compound & space group & system & method & remark & result & measured \\
\hline
TiGe & P4/mmm & - & r²SCAN & - & atomic volume 17.3 A^3/atom & - \\
ordered Sc0.5Al0.5N & I41/amd & -4.5% biaxial strain in the (110) plane, other dimensions held & PET-OMat-S (machine-learned potential) & - & E_strain 81.45 meV/atom; average in-plane normal stress (+ tensile, − compressive) -31.64 GPa & - \\
silicon monophosphide (SiP) & R-3m & -1% biaxial strain in the (0001) plane & HSE06+D3(BJ) & - & theoretical direct gap Eg,dir 2.818 eV & unstrained SiP (Cmc21): band gap = 1.71 eV \\
strontium dioxide (SrO2) & C2/c & -2.25% biaxial strain in the (001) plane & PBEsol & without LO-TO splitting & ω_max(Γ) 908 cm⁻¹ & unstrained SrO2 (I4/mmm): highest zone-centre phonon = 865 cm⁻¹ (powder, Raman) \\
magnesium metasilicate ilmenite & - & +2.25% shear strain between [11-20] and [0001] & HSE06 & - & theoretical direct gap Eg,dir 8.291 eV; E_strain 1.466 meV/atom; shear component of the stress tensor 2.392 GPa & unstrained MgSiO3 (enstatite, Pbca): band gap = 8.8 eV (300 K, normal-incidence specular reflectance) \\
Sn3ZnSSe3 & R3m & - & LDA & - & atomic volume 23.0 A^3/atom & - \\
CaSc2Ru & P4/mmm & - & PBEsol & - & atomic volume 23.2 A^3/atom & - \\
YC2 & Cmmm & - & r²SCAN & doubtful: the cells may differ in a second way, such as a distortion that only some of them made, so their differences needn't come from the stated change & atomic volume 11.0 A^3/atom & YC2 (I4/mmm): volume = 13.95 Å³/atom (diffraction) \\
InGa2Te2 & Cm & - & HSE06 & - & atomic volume 27.0 A^3/atom & - \\
elemental selenium (Se) & C2/m & - & r²SCAN+D3(BJ) & - & a-axis length 11.37 Å; unit-cell edge length b 8.040 Å; unit-cell parameter c 5.605 Å; D_calc 4.522 g cm⁻³; mean nearest-neighbour distance 2.159 Å; ∠(a, c) of the conventional cell 115.1 degrees & Se (α, blue, hexagonal, P3121): density = 4.79 g/cm³ (293 K) \\
potassium lutetium sulfide (KLuS2) & R-3m & - & r²SCAN & - & atomic volume 24.7 A^3/atom & volume = 24.61 Å³/atom (301 K, diffraction) \\
Nb8Ir & I4/mmm & - & HSE06 & - & formation energy from the elements -0.23 eV per atom & - \\
SnPb2SiO8 & Cmmm & - & r²SCAN & - & D_calc 8.069 g cm⁻³; mean nearest-neighbour distance 1.920 Å; a-axis length 6.677 Å; unit-cell edge length b 6.722 Å; unit-cell parameter c 6.321 Å; mean distance between the lead site and the 6 closest atoms 2.150 Å & - \\
CsHgInI6 & P312 & - & LDA & - & average high-frequency dielectric constant 4.262; isotropically averaged refractive index n(λ → ∞) 2.064; softest optical mode frequency at q = 0 (negative if unstable) 17.28 cm⁻¹ & - \\
WCu5 & R32 & - & PBEsol & - & θD from the mean sound velocity 292.5 K & - \\
Li2TlPBr6 & R-3 & - & LDA & - & atomic volume 27.1 A^3/atom & - \\